Simulation summary

We ran GFN1-xTB (tight binding) on zinc-blende Si$_{0.5}$Ge$_{0.5}$ (-1.5% biaxial strain in the (001) plane, other dimensions held) and found that its theoretical band gap E$_g$ is 0.23 eV. In the lab, Si0.5Ge0.5 (alloy, amorphous) shows an optical gap of 1.45 eV (film, hydrogenated a-Si,Ge:H, about 50 at.% Ge, glow discharge, Tauc plot).
We ran PBE0@PBE on HgF2 (space group Fm-3m) (at 1.5 GPa) and found that its theoretical band gap E$_g$ is 3.75 eV.
When cubic BaCl$_2$ (space group Fm$\bar{3}$m) (at 2 GPa) is calculated with GW (G₀W₀@PBE), the theoretical band gap E$_g$ is 8.00 eV.
When ordered In$_{0.5}$Al$_{0.5}$P (space group P3m1) is calculated with WC, the theoretical band gap E$_g$ is 1.36 eV. In the lab, In0.5Al0.5P (alloy, F-43m) shows a smallest direct gap of 2.69 eV (film, 5 K).
When GeHfNi (space group F$\bar{4}$3m) is calculated with PBE0, the theoretical band gap E$_g$ is 1.46 eV.
We ran GW (G₀W₀@LDA) on α-H$_2$Mg (space group P4$_2$/mnm) and found that its theoretical band gap E$_g$ is 5.43 eV.
We ran r2SCAN meta-GGA on rock-salt SbSn and found that its theoretical band gap E$_g$ is 0.00 eV. Experiment gives SbSn (alloy, R-3m) a band gap of 0 eV (metallic, no gap).
When 2H-AlAuO$_2$ (space group P6$_3$/mmc) is calculated with DFT-LDA, the theoretical band gap E$_g$ is 0.72 eV.
When Ge2STe (space group R3m) (+1% biaxial strain in the (0001) plane, other dimensions held) is calculated with PBE0@PBE, the theoretical band gap E$_g$ is 1.42 eV.
We ran HSEsol on ilmenite-type CdO$_3$Ti and found that its theoretical band gap E$_g$ is 4.60 eV. Experimentally, CdO3Ti (R-3) has a band gap of 4.03 eV (film, 174.85 nm, UV-Vis transmission).
We ran GW (G₀W₀@PBE) on 6H-CSi (space group P6$_3$mc) (started as P63mc (form 1)) and found that its theoretical band gap E$_g$ is 2.87 eV. In the lab, CSi (P63mc) shows a band gap of 3.03 eV (6H, 300 K).
We ran DFT-LDA on TaNbRu2 (space group P4/mmm) and found that its theoretical band gap E$_g$ is 0.00 eV.
We ran GW (G₀W₀@PBE) on AlBP2 (space group R3m) and found that its theoretical band gap E$_g$ is 1.17 eV.
When GaTi$_2$ (space group P6$_3$/mmc) is calculated with DFT-LDA, the theoretical band gap E$_g$ is 0.00 eV.
We ran r2SCAN meta-GGA on TaTi$_2$W (space group F$\bar{4}$3m) (on the lattice of TaWMo2) and found that its theoretical band gap E$_g$ is 0.00 eV.
When CN$_2$Pb (space group R$\bar{3}$m) is calculated with GGA-PBEsol, the theoretical band gap E$_g$ is 0.98 eV.
We ran GW (G₀W₀@PBE) on MgS (space group Fm$\bar{3}$m) (on the lattice of MgSe) and found that its theoretical band gap E$_g$ is 3.82 eV.
When GaHSiSr (space group P3m1) is calculated with r2SCAN meta-GGA, the theoretical band gap E$_g$ is 0.62 eV.
When Ba$_2$N (space group R$\bar{3}$m) (+2.4% biaxial strain in the (0001) plane) is calculated with r²SCAN+D4, the theoretical band gap E$_g$ is 0.00 eV. In the lab, unstrained Ba2N (R-3m) shows a band gap of 0 eV (metallic, no gap).
When AlBN$_2$ (space group R3m) (-1% uniaxial strain along [0001]) is calculated with PBE0@PBE, the theoretical band gap E$_g$ is 5.17 eV.
When In2S3 (space group Cc) is calculated with GGA-PBEsol (remark: doubtful), the theoretical band gap E$_g$ is 1.55 eV. In experiments on In2S3 (beta, tetragonal, I41/amd), the band gap is 2.0 eV (single crystal, optical absorption).
We ran HSE06@PBE on orthorhombic S$_2$Si (space group Ibam) (-2.4% biaxial strain in the (100) plane) and found that its theoretical band gap E$_g$ is 3.65 eV.
We ran GGA-PBEsol on otavite (CCdO$_3$) and found that its theoretical band gap E$_g$ is 2.75 eV.
We ran GGA-PBE on AlN and found that its theoretical band gap E$_g$ is 4.01 eV. Experimentally, it has a band gap of 6.2 eV (wurtzite, 300 K, direct).